Simulation summary

Formula	Space group	System	Theory	Result	observed
cubic ReO3	Pm-3m	at 12 GPa	HSEsol	atomic volume 12.3 Å³ per atom	ReO3 (Pm-3m) at ambient pressure: volume = 13.02 Å³/atom (diffraction)
AgCuHgSnS4	I-4	-	B3PW91	calculated smallest valence-to-conduction band gap at the same k-point 1.112 eV	-
Pt₃S₂O₂Te₂	#8	-	DFT-PBEsol	formation enthalpy -0.32 eV/atom	-
Mg₂SiO₄ (magnesium orthosilicate)	#164	+3% biaxial strain in (0001), no Poisson relaxation	hybrid DFT (HSE06)	calculated smallest valence-to-conduction band gap at the same k-point 6.248 eV	unstrained Mg2SiO4 (forsterite, Pnma): band gap = 7.8 eV